Simulation summary

When a sheet of SnGeSb4Te8 (P2/m) (2 layers) is calculated with rev-vdW-DF2, the cleavage energy E_cl is 0.30 J/m^2.

When the RbAuO2(1 0 0) surface (Cmcm) (t_film = 7.1 Å) is calculated with HSE06@PBE, the calculated min. direct gap is 2.938 eV.

When CsLiCrO4 (F-43m) is calculated with PBEsol, the calculated E_gap is 2.81 eV.

In the lab, WO3 (P21/c) shows a formation enthalpy of -842.9 kJ/mol, or -2.184 eV/atom. When WO3 (P4/nmm) is calculated with LDA, the E_form is -2.54 eV per atom.

When a freestanding sheet of CdMnCl4 (P2/m) (number of layers: 1) is calculated with rev-vdW-DF2, the highest spin moment of any atom is 4.437 μB.

We ran r²SCAN+SOC on a (110) surface slab of Au3CuIn2 (thickness ~8 Å, Ga replacing the outermost In atoms) and found that its electronic DOS in a window of about ±0.2 eV centered on the Fermi energy is 0.341 states/eV per atom.

When the neutral point defect Va_N in zincblende AlN (Al-rich case, periodic cell with 32 atoms) is calculated with PBEsol (remark: doubtful), the formation energy is 2.88 eV.

When a neutral Si vacancy (next to 4 Ge) in Ge3Si5 (Amm2) (32-atom cell) is calculated with GFN1-xTB (tight binding), the calculated electronic gap between occupied and empty levels is 0.000 eV.

We ran PBEsol on the beta-Mg2P2O7(1 1 0) surface (C2/m) (t_film = 10.0 Å) and found that its ionization potential is 7.39 eV.

When Ga2PAs (alloy, F-43m) is measured, the band gap is 2.0 eV (300 K). We ran PBE on CuPt-ordered Ga2PAs and found that its calculated largest gap near E_F is 1.025 eV and its calculated electronic gap between occupied and empty levels is 1.025 eV.

When Pb6Se2STe3 (Cm) is calculated with r²SCAN, the ΔE_mix vs. Cm Pb2SeTe and Cm Pb2STe is -0.781 meV atom⁻¹.

When MgB2TiO6 (R-3) is calculated with MACE-MPA-0 (machine-learned potential), the second-order elastic constant C44 is 61.95 GPa and the polycrystalline Poisson's ratio ν (Hill average) is 0.258.

We ran r²SCAN+rVV10 on NbMoTe4 (P-6m2) (biaxially strained by +2.4% in the (0001) plane) and found that its electronic DOS in a window of about ±0.4 eV centered on the Fermi energy is 0.417 states/eV per atom.

Experiment gives Cu3NbSe4 (P-43m) a band gap of 2.17 eV (powder, diffuse reflectance edge). We ran r²SCAN on sulvanite Cu3NbSe4 and found that its calculated largest gap near E_F is 1.542 eV and its calculated electronic gap between occupied and empty levels is 1.542 eV.

When TiZr3S8 (R-3m) is calculated with optB86b-vdW, the volume is 22.0 Å³/atom.

When the neutral point defect N_C in CaCN2 (R-3m) (32-site supercell) is calculated with PBE (remark: doubtful), the cell spin magnetic moment is 0.999 μB.

We ran PET-OMat-S (machine-learned potential) on FeCo2Pd2 (C2/m) and found that its frequency of the lowest Γ-point optical mode (negative values denote imaginary frequencies) is 111.5 cm^-1.

We ran PBEsol on TaV2C3 (P-62c) and found that its E_form is -0.13 eV per atom.

Experimentally, WSe2 (P63/mmc) has a band gap of 1.16 eV (single crystal, indirect, photocurrent spectroscopy). When 2H-WSe2 (P63/mmc) is calculated with HSE06@PBE, the calculated largest gap near E_F is 1.315 eV and the calculated electronic gap between occupied and empty levels is 1.315 eV.

When the point defect Pd_Ni in HfNiSi2 (Pmn21) (dopant: Pd, 12.5%) is calculated with rVV10, the electronic DOS in a window of about ±0.4 eV centered on the Fermi energy is 0.311 states/eV per atom.

When Li2CuVS4 (P-42m) is calculated with LAK, the electron effective mass is 2.26 mₑ.

We ran HSE06 on a neutral W vacancy in 2H-WS2 (P63/mmc) (24-atom cell) (remark: doubtful) and found that its calculated electronic gap between occupied and empty levels is 0.200 eV.

When In4SeS3 (Pm) is calculated with PBEsol, the reciprocal of the direction-averaged inverse hole effective mass is 0.313 mₑ, the Voigt–Reuss–Hill shear modulus is 20.02 GPa, the Young's modulus (Voigt–Reuss–Hill average) is 49.86 GPa, the highest zone-center phonon frequency of the computed cell is 307.5 cm^-1, the ΔE_mix vs. Pnnm InS and Pnnm InSe is 4.321 meV atom⁻¹ and the polycrystalline Poisson's ratio ν (Hill average) is 0.245.

When the (001) surface of Na2S (Pnma) (16.6 Å film) is calculated with PBE+D4, the calculated E_gap is 1.93 eV.

When Se substituting for S (next to 3 Cd and 1 Hg) in Cd2Hg4S3Te3 (P3m1) (1 in 9) is calculated with LAK, the calculated electronic gap between occupied and empty levels is 0.000 eV.

We ran rSCAN on In3AlGa2N6 (P31m) (remark: doubtful: it includes the strain energy of another functional's geometry) and found that its E_form is -0.48 eV per atom.

When spinel GeFe2O4 is calculated with PBEsol, the E_form is -1.33 eV per atom.

When SiO2 (amorphous) is measured, the band gap is 8.9 eV (approximate). When SiO2 (P6322) is calculated with HSE06, the calculated largest gap near E_F is 7.201 eV and the calculated electronic gap between occupied and empty levels is 7.201 eV.

When the neutral point defect Co_Fe in MoFeCo2P2 (P-62m) (36-site supercell, all Δμ = 0 relative to the elemental phases) is calculated with PET-OMat-S (machine-learned potential), the formation energy is 0.08 eV.

We ran PW91 on the Cd3SSeTe(0 1 0) surface (Imm2) (t_film = 11.1 Å) (remark: doubtful: it includes the strain energy of another functional's geometry) and found that its specific surface energy is 0.26 J/m^2.

When the neutral point defect Va_Zn (site 1 of 2) in CdHg2Zn2Te5 (Cm) (30-site supercell, all Δμ = 0 relative to the elemental phases) is calculated with PBEsol (remark: doubtful: it includes the strain energy of another functional's geometry), the formation energy is 1.58 eV.

We ran PBE+D3(BJ) on NbMo3S8 (Pmm2) and found that its lattice parameter a is 3.190 angstrom, its b-axis lattice constant is 11.90 angstrom and its lattice parameter c is 5.528 angstrom.